Calculated properties

Formula & Symmetry & System & observed & Functional & Volume [Å³ per atom] \\
\hline
Sn6S5 & C2/m & - & - & DFT-PBEsol & 23.6 \\
Mn3Cd11 & C2/m & - & - & SevenNet-l3i5 (machine-learned potential) & 19.8 \\
HfTiO4 & P-421m & -1.6% equibiaxial strain in (001) & - & PET-MAD-S 1.6 (machine-learned potential) & 11.2 \\
C10H6S2 & P-1 & - & volume 11.80 Å³/atom (298 K, diffraction) & rVV10 & 11.1 \\
cubic CeO2 & - & - & volume 13.18 Å³/atom (298 K, diffraction) & DFT-PBEsol & 13.1 \\
VAs & I41md & - & - & DFT-PBEsol & 14.7 \\
Mg2GeSe4 & Fd-3m & +1.5% biaxial strain in the (001) plane & - & DFT-r2SCAN & 23.3 \\
Y2SnTe4 & P1 & atomic ordering with Cm symmetry & - & DFT-r2SCAN & 35.3 \\
Ba4PtLi & C2/m & - & - & DFT-PBEsol & 47.9 \\
Sn8GaN4 & I4/m & - & - & DFT-r2SCAN & 20.5 \\
Ti3Rh4Ni & P4/mmm & - & - & DFT-PBEsol & 13.8 \\
Ta2WS4Te2 & P3m1 & - & - & r2SCAN+D3(BJ) & 21.8 \\
C14H14I6Sn & Cc & at 3 GPa & C14H14I6Sn (Cc) at ambient pressure: volume 16.88 Å³/atom (300 K, diffraction) & SG4 & 13.4 \\
PdAl2 & Fm-3m & at 8 GPa & - & HISS+SOC & 16.1 \\
UReB3 & P63/mmc & +2.4% equibiaxial strain in (0001) & unstrained UReB3 (P63/mmc): volume 11.40 Å³/atom (diffraction) & DFT-PBEsol & 11.5 \\
Cu8Ga & I4/mmm & +1% strain applied along the [001] axis & - & DFT-PBEsol & 11.7 \\